formula	space group	experiment	theory	result
Ca4GdO(BO3)3	Cm	a = 8.105, b = 16.032, c = 3.56 Å (295 K, powder XRD, on the paper's own axes)	PBE+D3	a-axis lattice constant 8.077 Å; cell length b 16.023 Å; c-axis length 3.548 Å; angle between the a and c axes 101.20 deg
B2 LuIr	-	a = 3.332 Å (CsCl type)	SCAN	a-axis lattice constant 3.313 Å
C15 TaCo2	Fd-3m	a = 6.72 Å (MgCu2 type (C15))	r²SCAN	a-axis lattice constant 6.750 Å
CdCl2	R-3m, No. 166	a = 3.844, c = 17.489 Å (C19)	LAK	a-axis lattice constant 3.929 Å; c-axis length 17.460 Å
LaIr3	R-3m, No. 166	a = 5.32, c = 26.34 Å (rhombohedral PuNi3 type, hexagonal setting, diffraction)	r²SCANh	a-axis lattice constant 5.372 Å; c-axis length 26.510 Å
K2B4O7	P-1, No. 2	-	PBEsol	a-axis lattice constant 6.489 Å; cell length b 9.636 Å; c-axis length 10.405 Å; α 89.36 deg; angle between the a and c axes 77.40 deg; unit-cell parameter γ 78.81 deg
inverse spinel Fe2TiO4	Imma, No. 74	-	rVV10	a-axis lattice constant 5.887 Å; cell length b 6.044 Å; c-axis length 8.604 Å
OsAl2	I4/mmm	a = 3.162, c = 8.302 Å	r²SCAN+D3	a-axis lattice constant 3.144 Å; c-axis length 8.274 Å
BeI2	I4_1/acd, No. 142	a = 12.19, c = 21.325 Å (diffraction)	r²SCANh	a-axis lattice constant 12.714 Å; c-axis length 21.150 Å
Th3P4-type Nd3Te4	-	a = 9.43 Å (diffraction)	revPBE+D3	a-axis lattice constant 9.361 Å
YCu	Pm-3m, No. 221	a = 3.476 Å (CsCl type, 298 K)	r²SCAN0	a-axis lattice constant 3.480 Å
Ba6Al4(B6O13)(B6O14)(BO3)2	P-1, No. 2	-	HSE06+D3	a-axis lattice constant 6.979 Å; cell length b 13.795 Å; c-axis length 14.640 Å; α 86.53 deg; angle between the a and c axes 89.05 deg; unit-cell parameter γ 83.35 deg
pyrite CoS2	-	a = 5.53 Å (cP12)	LDA	a-axis lattice constant 5.340 Å
Hg3AsS4Cl	P6_3mc, No. 186	a = 7.451, c = 9.003 Å (hexagonal)	r²SCAN+D4	a-axis lattice constant 7.493 Å; c-axis length 9.039 Å
GaF3	R-3c, No. 167	a = 5, c = 12.97 Å (VF3 type)	r²SCAN+D3	a-axis lattice constant 4.891 Å; c-axis length 13.105 Å
CeIr2	Fd-3m	a = 7.581 Å (single crystal, single-crystal X-ray diffraction)	B3LYP	a-axis lattice constant 7.761 Å